[DFT-PBE] orthorhombic VGeSi (F222) (remark: doubtful: it includes the strain energy of another functional's geometry): formation energy = -0.25 eV/atom
[DFT-PBEsol] tetragonal Nb4CrN5 (I4/mmm) (remark: not the ground state): net magnetic moment = 0.27 μB/atom
[DFT-PBEsol] WAsBr, nanosheet, ε_biax = +1% in plane: energy relative to the unstrained cell = 2.158 meV/atom, mean in-plane stress, positive in tension = 1.175 N/m
[BLYP] cubic PtFe (Pm-3m), cell parameters taken from MnFe: net magnetic moment = 1.56 μB/atom; vs measured: unstrained PtFe (L1_0, P4/mmm): saturation moment per atom 1.7 μB (approximate value, magnetometry)
[DFT-PBE] hcp Li (P63/mmc): lattice constant a = 3.030 Å, lattice constant c = 5.068 Å, density = 0.572 g/cm³, mean distance to the nearest neighbour = 3.030 Å; vs measured: a = 3.1 Å (A3, formed by spontaneous transformation at -195 C), density 0.544 g/cm³ (hcp, 78 K, X-ray diffraction)
[EAM (force field)] cubic CoFe (Pm-3m), [111] axis strained uniaxially by +2%: energy relative to the unstrained cell = 4.088 meV/atom, uniaxial stress, positive in tension = 5.550 GPa
[DFT (LDA)] GaAlSb2 (Cm), -0.8% uniaxial strain along [001]: computed smallest direct gap = 0.260 eV
[DFT (LDA)] GeSi5N8 (Pm), -1.5% biaxial strain in the (100) plane: computed band gap = 4.18 eV
[DFT-PBEsol] low quartz (SiO2): volume = 12.9 Å³/atom; vs measured: volume 12.55 Å³/atom (diffraction)
[PBE+U] triclinic KGdMo2O8: volume = 15.1 Å³/atom; vs measured: KGdMo2O8 (Pbcn): volume 15.51 Å³/atom (293 K, diffraction)
[PBE0@PBE] MoSe2, nanosheet, ε_biax = +3% in plane: computed band gap = 2.53 eV
[DFT-PBEsol] cubic YP (F-43m): formation energy = -1.04 eV/atom; vs measured: YP (NaCl type, Fm-3m): formation enthalpy -73.7 kcal/mol